DFT results

Task: estimate the GGA-PBEsol result for Re₂AuLiO₈ (I4̄, #82) (remark: doubtful).
Answer: hole conductivity effective mass (directional harmonic mean) 2.016 mₑ

Task: estimate the PET-OMat-S+D3(BJ) (machine-learned potential) result for ordered AlSe₀.₅S₀.₅ (Cm, #8).
Answer: modulus of rigidity (Hill average) 18.09 GPa, Young's modulus (Voigt–Reuss–Hill average) 45.39 GPa and Poisson's ratio (Hill) 0.255

Task: estimate the HSE result for GeSi₂O₆ (C2, #5).
Answer: calculated lowest direct bandgap 6.976 eV

Q: What does GGA-PBE give for CsCl-type RuTi?
A: The volume is 14.6 Å3/atom.
Measurements on RuTi (Pm-3m) find a volume of 14.47 Å³/atom (diffraction).

Task: estimate the r²SCAN result for KIn2CSb (P4mm) (+1.5% biaxial strain in the (001) plane) (remark: doubtful).
Answer: density of states within about 0.2 eV of the Fermi energy 0.295 states/eV per atom and elastic strain energy 2.312 meV atom⁻¹

Q: What does GGA-PBE give for ordered Ga₀.₈₇₅Al₀.₁₂₅N (Cm, #8) (ε = -1.5% along [010], all other strain components zero)?
A: The calculated lowest direct bandgap is 2.013 eV.

Task: estimate the GGA-PBEsol result for Nb₂Ta₂TiN₅ (C2/m, #12) (biaxially strained by +3% in the (010) plane).
Answer: cell parameter a 10.06 Å, b lattice parameter 4.263 Å, cell parameter along the c axis 7.080 Å, D_calc 10.24 g/cm3, average nearest-neighbour interatomic distance 2.141 Å and minimum first-shell distance around Ti 2.132 Å

Q: What does PET-MAD-S 1.6 (machine-learned potential) give for ordered Sn₀.₄Ge₀.₆Te (Cm, #8) (biaxially strained by +0.8% in the (001) plane)?
A: The elastic strain energy is 0.891 meV atom⁻¹ and the average in-plane stress (σxx + σyy)/2 (tensile > 0) is 0.573 GPa.

Task: estimate the PET-MAD-S 1.6 (machine-learned potential) result for orthorhombic lanthanum indate (Pnma, #62).
Answer: volume 14.0 Å3/atom
Experimentally, LaInO3 (Pnma) has a volume of 13.97 Å³/atom (295 K, diffraction).

Q: What does GGA-PBEsol give for PbZrBa₂O₆ (P4/mmm, #123) (biaxially strained by -1.2% in the (001) plane)?
A: The lowest optical phonon frequency at Γ (imaginary shown as negative) is 73.37 cm-1.

Task: estimate the GGA-PBE result for a sheet of HgSiCSe (+3% in-plane biaxial strain).
Answer: average nearest-neighbour interatomic distance 2.111 Å, vertical height h between the lowest and highest atoms 3.216 Å, minimum first-shell distance around Hg 2.303 Å and longest center-to-vertex distance in the Hg coordination polyhedron 2.303 Å

Q: What does PET-OMat-S (machine-learned potential) give for LaYCo6Sn4 (P6/mmm)?
A: The compression modulus is 116 GPa.

Task: estimate the PW91 result for monoclinic zirconium dioxide (P2₁/c, #14) (remark: doubtful: it includes the strain energy of another functional's geometry).
Answer: relative total energy (Pca21 phase taken as zero) -23.01 meV atom⁻¹

Q: What does LDA give for cubic antiperovskite MgCNi₃ (biaxially strained by -2.4% in the (001) plane)?
A: The volume is 10.1 Å3/atom.

Q: What does optB88-vdW give for Hf₂Si₄C₅ (R3̄m, #166) (in the Ti₂Si₄C₅ lattice)?
A: The density of states within about 0.4 eV of the Fermi energy is 0.183 states/eV per atom.

Task: estimate the PBE+D3(BJ) result for ordered WSe₁.₇₅Te₀.₂₅ (Cm, #8) (-0.8% [010] uniaxial strain).
Answer: calculated lowest direct bandgap 1.087 eV

Task: estimate the PBE+D3(BJ) result for α-LiH₂N (+2.25% shear deformation between [001] and [110]) (remark: doubtful).
Answer: hole conductivity effective mass (directional harmonic mean) 4.149 mₑ

Q: What does vdW-DF-C09 give for PbHgMo₄ (C2/m, #12) (P = 3 GPa)?
A: The density of states at the Fermi level is 0.680 states/eV per atom.

Q: What does HSE give for ordered Sb₂S₁.₅Se₁.₅ (P2₁/m, #11) (biaxially strained by +0.5% in the (001) plane)?
A: The calculated VBM–CBM gap is 1.35 eV.
Experimentally, Sb2S1.5Se1.5 (alloy, Pnma) has a band gap of 1.33 eV (nanostructure, optical absorption).

Task: estimate the GGA-PBE result for FeCo7 (P4/mmm).
Answer: cell parameter a 2.497 Å, cell parameter along the c axis 14.23 Å, D_calc 8.771 g/cm3 and average nearest-neighbour interatomic distance 2.480 Å

Q: What does PET-OMAD-S (machine-learned potential) give for cubic potassium antimonide (Fm3̄m, #225) (P = 2 GPa)?
A: The lowest optical phonon frequency at Γ (imaginary shown as negative) is 79.16 cm-1.

Task: estimate the SevenNet-0 (machine-learned potential) result for AuCu3-type In₃Sc (Pm3̄m, #221).
Answer: volume 23.4 Å3/atom
In experiments on In3Sc (Pm-3m), the volume is 22.18 Å³/atom (diffraction).

Task: estimate the GFN1-xTB (tight binding) result for zincblende indium phosphide (F4̄3m, #216).
Answer: modulus of rigidity (Hill average) 26.00 GPa, Young's modulus (Voigt–Reuss–Hill average) 69.19 GPa, C11 91.42 GPa, C12 56.32 GPa, C44 33.84 GPa and Poisson's ratio (Hill) 0.331
In experiments on InP (F-43m), the shear modulus is 34.3 GPa (isotropic average of measured elastic constants), the Young's modulus is 93.8 GPa (zincblende, isotropic polycrystal average), the C11 is 101.1 GPa (298 K), the C12 is 57.3 GPa (zinc blende, 300 K), the C44 is 46 GPa (single crystal, 298 K) and the Poisson's ratio is 0.36.

Task: estimate the LDA result for WC (F-43m).
Answer: volume 12.5 Å3/atom
Experiment gives WC (P-6m2) a volume of 10.38 Å³/atom (300 K, diffraction).